DFT results

Y8Si3Te4Se (R-3m) by r2SCAN+rVV10 -> mean Bader basin volume (Y) 16.5 Å³, mean Bader basin volume (Si) 35.2 Å³, mean Bader basin volume (Te) 40.3 Å³, mean Bader basin volume (Se) 32.8 Å³
orthorhombic GaCuSc4O (Cmcm, No. 63) by r2SCAN meta-GGA -> sunlight absorbed by an opaque piece 46 %, daylight through a 10 nm film 24 %, width of hyperbolic range 0.00 eV, mean interband ε2 from 800 to 2500 nm 28
B2 RbI by HSE06 hybrid DFT -> computed least direct gap 4.83 eV, computed band gap with spin-orbit coupling 4.47 eV, computed least direct gap with spin-orbit coupling 4.47 eV [experimental value: RbI (Fm-3m): band gap 5.8 eV, band gap 6.24 eV (from Wannier series limit, n=1 and 2 lines, optical exciton series)]
rhombohedral ScCd3Cs2F12 (R-3m, No. 166) by r2SCAN meta-GGA -> plasma frequency 0.51 eV, rms Fermi velocity 1.35 ×10⁵ m/s, resistivity times mean free path 272 ×10⁻¹⁶ Ω m², lowest plasma frequency 0.06 eV, highest plasma frequency 0.62 eV, resistivity times mean free path along best axis 182 ×10⁻¹⁶ Ω m²
orthorhombic Ir2Rh3Nb3 (Pmmm, No. 47) by r2SCAN meta-GGA -> states at Fermi level with spin-orbit coupling 0.77 per eV per atom, cohesive energy with spin-orbit coupling 6.51 eV/atom
monoclinic Sc2Te3 (C2/c, No. 15) by r2SCAN+rVV10 -> formation energy -1.40 eV per atom
TiV5Cr6 (Immm) by r2SCAN meta-GGA -> volume 13.2 Å³ per atom
monoclinic Zn4Ag3Cu2 (C2/m, No. 12) by r2SCAN meta-GGA -> elastic constant (C44) 71.1 GPa, elastic constant (C55) 50.1 GPa, elastic constant (C66) 73.9 GPa, elastic constant (C15) -31.7 GPa, elastic constant (C25) -0.3 GPa, elastic constant (C35) 26.3 GPa
orthorhombic CdHgTe2 (Pbcn, No. 60) by r2SCAN+rVV10 -> mean electron effective mass 0.29 electron masses
monoclinic Sn2Au3Sb (C2/c, No. 15), 121Sb Mössbauer parameters by r2SCAN meta-GGA -> isomer shift against InSb (Sb) -2.26 mm/s, quadrupole coupling (Sb) 7.23 mm/s, field gradient Vzz (Sb) -16.5 ×10²¹ V/m², field gradient's asymmetry (Sb) 0.77
MgPuN2 (C2/m) by r2SCAN meta-GGA -> net magnetic moment 0.00 μB per atom
orthorhombic SnAg2RaS4 (I222, No. 23) by r2SCAN+rVV10 shifted to the HSE06 gap -> refractive index at 589 nm (along a) 2.63, refractive index at 589 nm (along b) 2.63, refractive index at 589 nm (along c) 2.48